First-principles data

* Hf3Ag2AuZn6 in Immm, #71: PET-OMat-S (machine-learned potential) transverse acoustic velocity vT in polycrystalline form 1.772 km s⁻¹, elastic-constant Debye temperature TD 231.9 K
* BaSrIn2O6 in Fm-3m, #225: SOGGA transverse acoustic velocity vT in polycrystalline form 2.846 km s⁻¹, elastic-constant Debye temperature TD 388.7 K
* Ca6SeS4 in C2/m, #12: MACE-MPA-0+D3(BJ) (machine-learned potential) transverse acoustic velocity vT in polycrystalline form 3.550 km s⁻¹, elastic-constant Debye temperature TD 401.1 K
* Ag2Cd2I3Cl3 in Cm, #8: PET-OMAD-S (machine-learned potential) transverse acoustic velocity vT in polycrystalline form 0.996 km s⁻¹, elastic-constant Debye temperature TD 109.0 K
* Ta2Ti2CN3 in P3m1, #156: GGA-PBEsol transverse acoustic velocity vT in polycrystalline form 4.017 km s⁻¹, elastic-constant Debye temperature TD 610.9 K
* NaSr2AcTeSe3 in Pm, #6: MACE-MPA-0 (machine-learned potential) transverse acoustic velocity vT in polycrystalline form 2.122 km s⁻¹, elastic-constant Debye temperature TD 219.7 K
* Cu2ZnSiS2Se2 in Fmm2, #42: DFT-LDA transverse acoustic velocity vT in polycrystalline form 2.712 km s⁻¹, elastic-constant Debye temperature TD 340.9 K
* NH4At in Imm2, #44: N12 transverse acoustic velocity vT in polycrystalline form 0.884 km s⁻¹, elastic-constant Debye temperature TD 111.5 K
* Cs3Ga3Sb2AsH3 in R3, #146: optB88-vdW transverse acoustic velocity vT in polycrystalline form 1.601 km s⁻¹, elastic-constant Debye temperature TD 176.2 K
* SrBrCl in F-43m, #216: GGA-PBEsol transverse acoustic velocity vT in polycrystalline form 1.683 km s⁻¹, elastic-constant Debye temperature TD 181.4 K
* Cu2ScAlCl8 in C2, #5: PET-OMat-S (machine-learned potential) transverse acoustic velocity vT in polycrystalline form 1.448 km s⁻¹, elastic-constant Debye temperature TD 155.4 K
* K4Li4SeS3 in I4mm: PET-OMAD-S (machine-learned potential) transverse acoustic velocity vT in polycrystalline form 2.745 km s⁻¹, elastic-constant Debye temperature TD 325.1 K
* Al6PAs5 in P-4m2, #115: GGA-PBEsol transverse acoustic velocity vT in polycrystalline form 3.402 km s⁻¹, elastic-constant Debye temperature TD 399.7 K
* CsRb2KI4 in Cmmm, #65: PET-MAD-S 1.6 (machine-learned potential) transverse acoustic velocity vT in polycrystalline form 1.300 km s⁻¹, elastic-constant Debye temperature TD 116.1 K
* CdGdPtGe2 in I-4m2: r²SCAN transverse acoustic velocity vT in polycrystalline form 2.042 km s⁻¹, elastic-constant Debye temperature TD 252.7 K
* NaTlZnS2 in C2/m, #12: GGA-PBEsol transverse acoustic velocity vT in polycrystalline form 1.389 km s⁻¹, elastic-constant Debye temperature TD 162.2 K
* BaSrBr2I2 in Imma, #74: GGA-PBEsol transverse acoustic velocity vT in polycrystalline form 1.262 km s⁻¹, elastic-constant Debye temperature TD 129.3 K
* BaSrMgAs2 in Cm, #8: MACE-MPA-0 (machine-learned potential) transverse acoustic velocity vT in polycrystalline form 2.198 km s⁻¹, elastic-constant Debye temperature TD 231.3 K
* Ba5SrZn2 in I4/mmm: PET-MAD-S 1.6 (machine-learned potential) transverse acoustic velocity vT in polycrystalline form 1.308 km s⁻¹, elastic-constant Debye temperature TD 120.1 K
* ordered Mo0.5W0.5Pt5 in C2/m, #12: PET-OMAD-S (machine-learned potential) transverse acoustic velocity vT in polycrystalline form 2.138 km s⁻¹, elastic-constant Debye temperature TD 289.8 K
* VAl in P2_1/m, #11: GGA-PBEsol transverse acoustic velocity vT in polycrystalline form 4.087 km s⁻¹, elastic-constant Debye temperature TD 563.8 K
* Al3InAsBi3 in Pmm2, #25: SevenNet-l3i5 (machine-learned potential) transverse acoustic velocity vT in polycrystalline form 1.462 km s⁻¹, elastic-constant Debye temperature TD 153.1 K
* Ag2Al2Se3S in C2, #5: PET-OMAD-S (machine-learned potential) transverse acoustic velocity vT in polycrystalline form 1.831 km s⁻¹, elastic-constant Debye temperature TD 214.8 K
* Ca3CdF8 in Pm-3m, #221: GGA-PBEsol transverse acoustic velocity vT in polycrystalline form 3.109 km s⁻¹, elastic-constant Debye temperature TD 437.6 K
* Sc4CuRuAg4 in Cmmm, #65: HSE transverse acoustic velocity vT in polycrystalline form 2.284 km s⁻¹, elastic-constant Debye temperature TD 291.0 K
* W2SiGe in Pmmm: HSE transverse acoustic velocity vT in polycrystalline form 2.437 km s⁻¹, elastic-constant Debye temperature TD 331.5 K
* Au2Na5Ag in P-4m2, #115: GGA-PBEsol transverse acoustic velocity vT in polycrystalline form 1.297 km s⁻¹, elastic-constant Debye temperature TD 155.8 K
* ordered Ga0.2Al0.8N in R3m, #160: GGA-PBEsol transverse acoustic velocity vT in polycrystalline form 5.473 km s⁻¹, elastic-constant Debye temperature TD 822.5 K
* MnZnCo2Se4 in P-42m: MACE-MPA-0 (machine-learned potential) (remark: doubtful: it relaxed to a cell whose proportions differ from the given one's by over 8%) transverse acoustic velocity vT in polycrystalline form 1.662 km s⁻¹, elastic-constant Debye temperature TD 200.8 K
* Zr3Pd4BiAs3 in I222, #23: GGA-PBEsol transverse acoustic velocity vT in polycrystalline form 2.163 km s⁻¹, elastic-constant Debye temperature TD 262.9 K
* Tb2Mn3CoSi4 in C222, #21: PET-OMat-S (machine-learned potential) transverse acoustic velocity vT in polycrystalline form 3.190 km s⁻¹, elastic-constant Debye temperature TD 423.6 K
* gallium nitride in P4_2/mnm, #136: PET-OMAD-S (machine-learned potential) transverse acoustic velocity vT in polycrystalline form 3.779 km s⁻¹, elastic-constant Debye temperature TD 549.4 K [measured: GaN (P63mc): transverse speed of sound = 4.444 km/s (single crystal, average of measured single-crystal elastic constants); GaN (wurtzite, P63mc): Debye temperature = 600 K]